Q: What does HSE06@PBE give for an atomically thin sheet of gallium sulfide (GaS) (space group No. 186) (3 layers thick)?
A: The electron affinity is 3.70 eV.

Task: estimate the LDA result for a V<sub>Ga</sub> (q = 0) center in GaAlAsBi (space group No. 160) (28-atom host supercell, chemical potentials taken from the elemental phases).
Answer: formation energy 1.67 eV

Q: What does PBEsol give for GeSi<sub>3</sub> (space group No. 10)?
A: The volume is 20.6 Å³/atom.

Q: What does r2SCAN give for a Mg<sub>Zr</sub> (q = 0) center in magnesium zirconium titanium sulfide (Mg<sub>2</sub>ZrTiS<sub>6</sub>) (space group No. 146) (40-atom host supercell, chemical potentials taken from the elemental phases)?
A: The formation energy is 4.34 eV.

Task: estimate the PBE result for a C<sub>i</sub> (q = 0) center in delta3-MoN (Mo-rich environment, 32 atoms per supercell).
Answer: formation energy 3.62 eV

Task: estimate the LDA result for an Al<sub>Sn</sub> center (site 4 of 4) in Sn<sub>4</sub>S<sub>5</sub>Te<sub>3</sub> (space group No. 8) (25% Al doping).
Answer: density of states within about 0.4 eV of the Fermi level 0.370 states/eV per atom

Q: What does r2SCAN+rVV10 give for the Hf<sub>3</sub>C<sub>2</sub>N(100) surface (space group No. 12) (film thickness 13.7 Å)?
A: The density of states within about 0.2 eV of the Fermi level is 0.207 states/eV per atom.

Q: What does HSE06@PBE give for a sheet of Ga2TeSe (space group R3m) (2 layers) (remark: doubtful)?
A: The electron affinity is 3.60 eV.

Q: What does PBEsol give for Pd (space group No. 225)?
A: The volume is 14.6 Å³/atom.
When it is measured, the volume is 14.75 Å³/atom (diffraction).

Task: estimate the PBE+D3 result for the Al<sub>2</sub>PAs(11-20) surface (space group No. 160) (film thickness 6.0 Å).
Answer: electron affinity 4.94 eV

Task: estimate the PBEsol result for indium gallium zinc oxide (InGaZnO<sub>4</sub>) (space group No. 160).
Answer: calculated band gap 1.21 eV
In the lab, InGaZnO4 (R-3m) shows a band gap of 3.5 eV (single crystal).

Q: What does HSE06@PBE give for a (110)-cut slab of zinc tin antimonide (ZnSnSb<sub>2</sub>) (approximately 9 Å thick, with P on the outermost Sb sites)?
A: The ionization potential is 5.15 eV.

Q: What does PBE give for a Pd<sub>Pt</sub> center in intermetallic SrPt<sub>2</sub> (space group No. 227) (1 out of 16)?
A: The lattice constant a is 7.883 Å, the mean distance from the doped site to its 6 nearest neighbours is 2.801 Å and the change in volume per atom is 0.112 %.

Q: What does PET-OMat-S (machine-learned potential) give for Au3Y3SeS5 (space group R3)?
A: The formation energy is -1.09 eV/atom.

Q: What does LDA give for the wurtzite AlN(10-10) surface (film thickness 5.4 Å)?
A: The electron affinity is 3.29 eV.
In experiments on AlN (P63mc), the electron affinity is 1.9 eV.

Q: What does PBE0@PBE give for the (010) face of hafnium zirconium oxide (HfZrO<sub>4</sub>) (space group No. 7) (film thickness 15.7 Å)?
A: The ionization potential is 8.90 eV.